First-principles data

1. Ca2ScMnO5 (Ima2): PBE+U volume per atom 14 Å^3/atom
2. bcc elemental iron (#229), +2% (001) biaxial strain: EAM (force field) volume per atom 12 Å^3/atom [experimental value: unstrained Fe (Im-3m): volume 11.73 Å³/atom (diffraction)]